Calculated properties

| compound | space group | case | theory | remark | result | experimental value |
|---|---|---|---|---|---|---|
| AlGaAsSb | Cc | - | r2SCAN | - | a 8.369 angstrom; cell parameter along the b axis 8.369 angstrom; unit cell dimension c 7.229 angstrom; crystal density 4.717 g/cm^3; nearest-neighbor distance averaged over all atoms 2.516 angstrom; ∠(a, c) of the conventional cell 125.3 deg | - |
| ScSbNi2O6 | R3 | -1% biaxial strain in the (11-20) plane | HSE06 | not the ground state | a 5.139 angstrom; unit cell dimension c 13.89 angstrom; crystal density 5.904 g/cm^3; nearest-neighbor distance averaged over all atoms 1.995 angstrom; d_min(Ni–first shell) 2.025 angstrom; longest Ni bond length in the first coordination shell 2.146 angstrom | unstrained ScSbNi2O6 (trigonal corundum-related Ni3TeO6 type, R3): a = 5.168, c = 14.012 Å (295 K, hexagonal setting, X-ray powder diffraction) |
| SrRuP (strontium ruthenium phosphide) | #129 | - | r2SCAN | - | a 4.019 angstrom; unit cell dimension c 9.083 angstrom; crystal density 4.971 g/cm^3; nearest-neighbor distance averaged over all atoms 2.625 angstrom; mean nearest-neighbour (NN) distance of strontium for a coordination number of 8 3.285 angstrom | - |
| intermetallic SrAu2AgZn2 | #12 | - | r2SCAN | - | a 7.759 angstrom; cell parameter along the b axis 4.497 angstrom; unit cell dimension c 7.099 angstrom; crystal density 9.656 g/cm^3; nearest-neighbor distance averaged over all atoms 2.763 angstrom; mean nearest-neighbour (NN) distance of strontium for a coordination number of 14 3.419 angstrom | - |
| MgGeN2 (magnesium germanium nitride) | #156 | -2% uniaxial strain along [0001] | r2SCAN | - | a 3.222 angstrom; unit cell dimension c 5.245 angstrom; crystal density 4.401 g/cm^3; nearest-neighbor distance averaged over all atoms 1.868 angstrom; d_min(N–first shell) 1.752 angstrom; longest N bond length in the first coordination shell 2.109 angstrom | unstrained MgGeN2 (Pna21): density 4.41 g/cm³ (X-ray density, X-ray powder diffraction) |
| TaF4 (tantalum tetrafluoride) | #139 | - | r2SCAN+D3(BJ) | - | a 4.065 angstrom; crystal density 6.551 g/cm^3; nearest-neighbor distance averaged over all atoms 1.942 angstrom; d_min(F–first shell) 1.881 angstrom; longest F bond length in the first coordination shell 2.032 angstrom | - |
| intermetallic CoCu2Sn2 | #156 | at 16 GPa | r2SCAN | - | a 4.073 angstrom; unit cell dimension c 5.091 angstrom; crystal density 9.616 g/cm^3; nearest-neighbor distance averaged over all atoms 2.473 angstrom; ⟨d⟩ from the Sn site to its 11 NNs 2.732 angstrom | - |
| Cd5SSe5Zn | #146 | -1% biaxial strain in the (0001) plane | HSE06 | - | a 7.312 angstrom; unit cell dimension c 21.02 angstrom; crystal density 5.397 g/cm^3; nearest-neighbor distance averaged over all atoms 2.526 angstrom; d_min(Cd–first shell) 2.529 angstrom; longest Cd bond length in the first coordination shell 2.660 angstrom | - |
| CuAu-type IrNb | - | - | r2SCAN | - | a 2.861 angstrom; unit cell dimension c 3.871 angstrom; crystal density 14.94 g/cm^3; nearest-neighbor distance averaged over all atoms 2.800 angstrom; d_min(Nb–first shell) 2.800 angstrom; longest Nb bond length in the first coordination shell 2.861 angstrom | a = 2.848, c = 3.863 Å (diffraction), density 15.2 g/cm³ (L1_0) |
| AlN (aluminum nitride) | #136 | -1% biaxial strain in the (110) plane | r2SCAN | - | a 5.271 angstrom; unit cell dimension c 3.067 angstrom; crystal density 3.195 g/cm^3; nearest-neighbor distance averaged over all atoms 1.851 angstrom; d_min(N–first shell) 1.847 angstrom; longest N bond length in the first coordination shell 1.903 angstrom | unstrained AlN (hexagonal, P63mc): density 3.25 g/cm³ (293 K) |
| BaLaTe2 | R-3m | - | r2SCAN | - | a 4.728 angstrom; unit cell dimension c 23.77 angstrom; crystal density 5.753 g/cm^3; nearest-neighbor distance averaged over all atoms 3.329 angstrom | - |
| Al2SSe2 | #9 | - | r2SCAN | - | a 11.65 angstrom; cell parameter along the b axis 6.643 angstrom; unit cell dimension c 7.361 angstrom; crystal density 3.325 g/cm^3; nearest-neighbor distance averaged over all atoms 2.282 angstrom; ∠(a, c) of the conventional cell 121.2 deg | - |
| HfZrGe2O8 | Cm | - | r2SCAN | - | a 10.75 angstrom; cell parameter along the b axis 3.831 angstrom; unit cell dimension c 7.618 angstrom; crystal density 6.149 g/cm^3; nearest-neighbor distance averaged over all atoms 1.910 angstrom; ∠(a, c) of the conventional cell 110.8 deg | - |
| intermetallic AuAg | #59 | - | PBEsol | - | a 2.846 angstrom; cell parameter along the b axis 4.746 angstrom; unit cell dimension c 4.985 angstrom; crystal density 15.04 g/cm^3; nearest-neighbor distance averaged over all atoms 2.846 angstrom | - |
| CHf2N3Ti2 | #25 | - | r2SCAN | - | a 3.124 angstrom; cell parameter along the b axis 4.444 angstrom; unit cell dimension c 6.235 angstrom; crystal density 9.719 g/cm^3; nearest-neighbor distance averaged over all atoms 2.176 angstrom | - |
| MgCd4ZnTe6 (magnesium cadmium zinc telluride) | #156 | - | r2SCAN | - | a 4.565 angstrom; unit cell dimension c 22.55 angstrom; crystal density 5.326 g/cm^3; nearest-neighbor distance averaged over all atoms 2.783 angstrom | - |